| Compound | Space group | experiment | Method | Average volume per atom [Å³ per atom] |
|---|---|---|---|---|
| A15 Mo3Pt | Pm-3n | volume 15.50 Å³/atom (diffraction) | MS1 | 15.3 |